Calculated properties

When cubic lanthanum sesquioxide is calculated with MS2, the lattice constant a is 11.310 Å. In the lab, it shows a = 11.38 Å (bixbyite type).
We ran DFT (PBE) on YGa2 [P6/mmm] and found that its lattice constant a is 4.220 Å and its lattice constant c is 4.108 Å. As measured, it has a = 4.197, c = 4.094 Å (polycrystal, powder X-ray diffraction).
When EuIrGe3 [I4mm] is calculated with DFT (PBE), the lattice constant a is 4.456 Å and the lattice constant c is 10.139 Å. In experiments on EuIrGe3 (I4mm), a = 4.43, c = 10.041 Å (tetragonal BaNiSn3-type, powder XRD).
We ran DFT (PBE) on cubic barium zirconium oxide [Pm-3m] and found that its lattice constant a is 4.227 Å. When it is measured, a = 4.192 Å (cubic perovskite).
When chalcopyrite AISe [I-42d] is calculated with BEEF-vdW, the lattice constant a is 6.282 Å and the lattice constant c is 12.108 Å. Measurements on AgInSe2 (I-42d) find a = 6.09 Å (298 K).
We ran r2SCANh on L21 Pd2TiSn and found that its lattice constant a is 6.402 Å. In experiments on Pd2TiSn (Fm-3m), a = 6.335 Å (cubic MnCu2Al-type full Heusler, 300 K, powder XRD).
We ran DFT (PBE) on indium monoarsenide (InAs) and found that its lattice constant a is 6.187 Å. When it is measured, a = 6.04 Å (zincblende, 293 K).
We ran HSEsol on B2 ScAg [Pm-3m] and found that its lattice constant a is 3.395 Å. Experimentally, it has a = 3.412 Å (CsCl type, 298 K).
When delafossite silver indium oxide is calculated with AM05, the lattice constant a is 3.290 Å and the lattice constant c is 18.818 Å. Measurements on it find a = 3.277, c = 18.878 Å (diffraction).
We ran RPBE on scheelite-type europium(II) tungstate and found that its lattice constant a is 5.519 Å and its lattice constant c is 12.235 Å. As measured, it has a = 5.411, c = 11.936 Å (scheelite type).
When KAg2PS4 [I-42m] is calculated with rVV10, the lattice constant a is 6.696 Å and the lattice constant c is 8.213 Å. Experiment gives it a = 6.647, c = 8.169 Å (diffraction).
We ran DFT (PBEsol) on Cs2CdSn3Se8 [P2_12_12_1] and found that its lattice constant a is 7.926 Å, its lattice constant b is 12.592 Å and its lattice constant c is 18.552 Å. Experiment gives it a = 7.934, b = 12.734, c = 18.539 Å (293 K, diffraction, on the paper's own axes).
We ran PBE0 on AlTi4N3 MAX phase and found that its lattice constant a is 2.963 Å and its lattice constant c is 23.258 Å. In the lab, AlTi4N3 (P63/mmc) shows a = 2.99, c = 23.37 Å.
When KAg2SbS4 [I-42m] is calculated with HSE06+D3, the lattice constant a is 6.829 Å and the lattice constant c is 8.206 Å. Measurements on it find a = 6.886, c = 8.438 Å (diffraction).
When RTP (RTP) is calculated with r2SCAN+D3, the lattice constant a is 12.928 Å, the lattice constant b is 6.500 Å and the lattice constant c is 10.515 Å. When it is measured, a = 12.995, b = 6.518, c = 10.582 Å (diffraction, on the paper's own axes).
We ran optB86b-vdW on L21 Co2MnSi and found that its lattice constant a is 5.597 Å. When Co2MnSi (Fm-3m) is measured, a = 5.654 Å.